Calculations on thallium incorporated on the aluminum sublattice (Tl_Al) (7-fold site) in Al5Zn2Sr (space group Immm) (1 out of 20) with MACE-MPA-0 (machine-learned potential) yield a ΔE_sub of 0.6 eV.
In the lab, InSe (P-6m2) shows a band gap of 1.31 eV (4 K, near-band-edge photoluminescence peak). Calculations on epsilon-InSe (space group P-6m2) with HISS yield a calculated largest eigenvalue gap in the neighborhood of the Fermi level of 1.473 eV and a calculated E_LUMO − E_HOMO of 1.473 eV.